First-principles data

Compound; Symmetry; System; lab value; Functional; Theoretical E_g [eV]
NbAs; I41md; -1.2% biaxial strain in the (100) plane; unstrained NbAs (I41md): band gap 0 eV (metallic, no gap); HSE06; 0.00
Rb2KTlI4; P2/m; -; -; HSE06; 4.27
triclinic Al₂AsPSe₈; #1; on the lattice of Sc2AsPSe8; -; HSE06+D3(BJ); 1.26
Si; C2/m; at 0.5 GPa; Si (diamond structure, Fd-3m) at ambient pressure: band gap 1.12 eV; ωB97X; 5.30